Crystal	Space group	Case	Theory	Remark	Result	experiment
MgH$_4$ZnO$_4$	P2/m, #10	-	r2SCAN+D3(BJ)	doubtful	hole eff. mass (directional harmonic avg.) 1.348 mₑ	-
GaAlSc$_2$Zn$_2$O$_8$	Pm, #6	-	GGA-PBE	doubtful	hole eff. mass (directional harmonic avg.) 1.517 mₑ	-
ordered Sc$_{0.5}$In$_{0.5}$N	R-3m, #166	uniaxially strained by +3% along [0001], zero transverse strain	GGA-PBE	-	hole eff. mass (directional harmonic avg.) 0.434 mₑ; E$_{strained}$ − E$_{unstrained}$ 11.36 meV atom⁻¹; axial stress under uniaxial loading (tensile positive) 9.762 GPa	-
InGa3B2P6	P-4m2	-	GGA-PBE	-	hole eff. mass (directional harmonic avg.) 0.250 mₑ	-
Mg$_2$ZnO$_3$ (magnesium zinc oxide)	P-3m1, #164	biaxially strained by +3% in the (0001) plane	revTPSS	doubtful	hole eff. mass (directional harmonic avg.) 1.587 mₑ	-
CdGe2Br6	P-3m1	-	rVV10	doubtful	hole eff. mass (directional harmonic avg.) 1.651 mₑ	-
Sr$_2$ScTaO$_6$ (strontium scandium tantalum oxide)	P4/mmm, #123	-	WC	-	hole eff. mass (directional harmonic avg.) 1.429 mₑ	-
antifluorite Be$_2$C	-	uniaxially strained by -2.25% along [111], zero transverse strain	WC	-	hole eff. mass (directional harmonic avg.) 0.311 mₑ	-
Y$_3$NaS$_3$TeSe	P-6, #174	-	GGA-PBEsol	-	hole eff. mass (directional harmonic avg.) 0.746 mₑ	-
Li$_2$VNbO$_6$ (lithium vanadium niobium oxide)	Amm2, #38	keeping the Li$_2$TaNbO$_6$ lattice	GGA-PBEsol	doubtful	hole eff. mass (directional harmonic avg.) 3.334 mₑ	-
Si$_2$GeO$_6$	C2, #5	biaxially strained by +0.8% in the (001) plane	vdW-DF-C09	doubtful	hole eff. mass (directional harmonic avg.) 3.412 mₑ	-
Ba$_2$SrTi$_3$O$_9$ (barium strontium titanium oxide)	Pm, #6	biaxially strained by +1.2% in the (001) plane	WC	doubtful	hole eff. mass (directional harmonic avg.) 1.176 mₑ	-
PbFCl-type YOCl	-	-	GGA-PBEsol	-	hole eff. mass (directional harmonic avg.) 0.930 mₑ	-
Mg$_2$InAl$_3$O$_8$ (magnesium indium aluminum oxide)	Cm, #8	biaxially strained by -2.4% in the (100) plane	PBEsol+D3(BJ)	doubtful	hole eff. mass (directional harmonic avg.) 3.876 mₑ	-
MgSn$_3$Zn$_2$O$_6$ (magnesium tin zinc oxide)	Pm, #6	-	PBE+D3(BJ)	doubtful	hole eff. mass (directional harmonic avg.) 1.466 mₑ	-
CdZn$_2$S$_3$ (cadmium zinc sulfide)	P3m1, #156	biaxially strained by +0.8% in the (0001) plane	mBJ	-	hole eff. mass (directional harmonic avg.) 0.809 mₑ	-
Al$_2$Ga$_2$AsP$_3$	Fmm2, #42	+2% [010] uniaxial strain	PBEsol+D3(BJ)	-	hole eff. mass (directional harmonic avg.) 0.246 mₑ	-
NaLiTa$_2$O$_6$ (sodium lithium tantalum oxide)	P4/mmm, #123	-	GGA-PBEsol	doubtful	hole eff. mass (directional harmonic avg.) 1.836 mₑ	-
GaAlO$_3$ (gallium aluminum oxide)	R3c, #161	biaxially strained by -0.8% in the (0001) plane	GGA-PBE	-	hole eff. mass (directional harmonic avg.) 1.484 mₑ; E$_{strained}$ − E$_{unstrained}$ 2.067 meV atom⁻¹; average of the two in-plane principal stresses (tension taken as positive) -4.077 GPa	-
β-SnCsI$_3$	-	-	GGA-PBE	-	hole eff. mass (directional harmonic avg.) 0.094 mₑ	-
RbLiTaNbO6	R3	on the lattice of KLiTaNbO6	r2SCAN meta-GGA	doubtful	hole eff. mass (directional harmonic avg.) 1.844 mₑ	-
intermetallic CaMg$_2$Bi$_2$	P-3m1, #164	+3% [0001] uniaxial strain	GGA-PBEsol	-	hole eff. mass (directional harmonic avg.) 0.104 mₑ; E$_{strained}$ − E$_{unstrained}$ 4.116 meV atom⁻¹; axial stress under uniaxial loading (tensile positive) 1.573 GPa	unstrained CaMg2Bi2 (P-3m1): hole mass 0.46 m_e (single crystal, density-of-states mass from room-temperature Seebeck and Hall data)
AgBr	F-43m	+1% biaxial strain in the (001) plane	GGA-PBE	-	hole eff. mass (directional harmonic avg.) 0.593 mₑ; E$_{strained}$ − E$_{unstrained}$ 0.229 meV atom⁻¹; average of the two in-plane principal stresses (tension taken as positive) 0.123 GPa	unstrained AgBr (Fm-3m): hole mass 0.79 m_e (single crystal, polaron mass; one of two values from band anisotropy, cyclotron resonance)
pyrite-type MgTe2	Pa-3	+1.5% biaxial strain in the (111) plane	DFT-LDA	doubtful	hole eff. mass (directional harmonic avg.) 0.440 mₑ	-
Sn$_3$S$_4$Se$_2$	Cm, #8	-	DFT-LDA	-	hole eff. mass (directional harmonic avg.) 1.083 mₑ	-
ordered Mg$_{0.5}$Zn$_{0.5}$O	Pmc2$_1$, #26	-0.8% [100] uniaxial strain	DFT-LDA	doubtful	hole eff. mass (directional harmonic avg.) 1.030 mₑ	-
rhombohedral perovskite NbKO$_3$	-	-1% [11-20] uniaxial strain	GGA-PBEsol	doubtful	hole eff. mass (directional harmonic avg.) 1.496 mₑ	-
LaBiAl$_2$O$_6$ (lanthanum bismuth aluminum oxide)	P4$_2$/mcm, #132	-3% biaxial strain parallel to (001), zero out-of-plane strain	r2SCAN+D3(BJ)	-	hole eff. mass (directional harmonic avg.) 0.595 mₑ; E$_{strained}$ − E$_{unstrained}$ 33.09 meV atom⁻¹; average of the two in-plane principal stresses (tension taken as positive) -17.46 GPa	-
YScNb$_2$O$_8$ (yttrium scandium niobium oxide)	P2, #3	biaxially strained by -1.5% in the (001) plane	GGA-PBEsol	-	hole eff. mass (directional harmonic avg.) 1.832 mₑ; E$_{strained}$ − E$_{unstrained}$ 3.217 meV atom⁻¹; average of the two in-plane principal stresses (tension taken as positive) -2.813 GPa	-
Ag3Cu3N2	P-4m2	-	GGA-PBE	-	hole eff. mass (directional harmonic avg.) 0.273 mₑ; shear modulus (VRH average) 23.54 GPa; E$_{Hill}$ 64.89 GPa; elastic stiffness coefficient c$_{11}$ 175.0 GPa; elastic stiffness coefficient c$_{12}$ 46.51 GPa	-
SnSiC2	P3m1	P3m1 order with 38% unlike pairs	PBEsol+D3	-	hole eff. mass (directional harmonic avg.) 0.504 mₑ	-
Al$_2$InAs$_2$Sb	Imm2, #44	uniaxially strained by -3% along [001], zero transverse strain	GGA-PBEsol	-	hole eff. mass (directional harmonic avg.) 0.142 mₑ	-